Simulation summary

1. AuCu2 (space group Immm, #71): GGA-PBEsol bulk modulus 170 GPa
2. SrScAs (space group P4/nmm, #129): vdW-DF3-opt2 average DOS within approximately ±0.2 eV of the Fermi level 0.831 states/eV per atom
3. ordered Zr0.5Ti0.5NbN2 (space group Pmm2, #25): HSE average DOS within approximately ±0.2 eV of the Fermi level 0.241 states/eV per atom
4. MgYSc2O (space group P4/mmm, #123): r²SCAN a 4.521 Å, lattice constant c 4.777 Å, ρ 3.727 g/cm³, avg. NN distance r_NN 2.473 Å
5. cubic perovskite SrSiO3: revTPSS formation enthalpy -2.9 eV/atom [experiment: SrSiO3 (C2/c): formation enthalpy -1633 kJ/mol (298 K, Kubaschewski's thermochemical tables)]
6. Li2SiSSe2 (space group Cmc21, #36): optB88-vdW mean atomic volume 22 Å^3/atom
7. YCrF6 (space group R-3, #148), -3% (0001) biaxial strain: PET-OMat-S (machine-learned potential) energy relative to the unstrained structure 1.716 meV per atom, average in-plane normal stress (+ tensile, − compressive) -0.440 GPa
8. GaAl6P4As3 (space group R3m, #160), under biaxial strain of +2% in the (11-20) plane, other dimensions fixed: r²SCAN energy relative to the unstrained structure 10.53 meV per atom, average in-plane normal stress (+ tensile, − compressive) 3.767 GPa
9. BeHg3S2Se2 (space group Fmm2, #42), under biaxial strain of +2% in the (001) plane, other dimensions fixed: SevenNet-0+D3(BJ) (machine-learned potential) (remark: without LO-TO splitting) highest phonon wavenumber at q = 0 (without LO–TO splitting) 484 cm-1
10. Rb2SnTeO6 (space group R3, #146), in the unit cell of K2SnTeO6: GGA-PBEsol ε(0) 7
11. AgAlGeSeS3 (space group P1, #1): MACE-MPA-0 (machine-learned potential) S-wave velocity of the polycrystalline material 2.067 km s⁻¹, Debye temperature (elastic) 239.4 K
12. MgSnO3 (space group P21/m, #11), uniaxial ε_[010] = -2.4%, ε_⊥ = 0: BEEF-vdW lowest optical phonon frequency at Γ (imaginary shown as negative) 90.10 cm-1
13. ordered Mg0.25Cd0.75S0.25Te0.75 (space group Pm, #6): r²SCAN calculated bandgap energy 0.9 eV
14. Sc2PdAu3 (space group P4mm, #99): TM mean atomic volume 18 Å^3/atom
15. LiBaInSb2 (space group I-4m2, #119): MACE-MPA-0 (machine-learned potential) formation enthalpy -0.6 eV/atom
16. CdO (space group P3m1, #156): HSE calculated bandgap energy 1.0 eV [experiment: CdO (rock-salt, Fm-3m): band gap 0.8 eV (298 K, indirect)]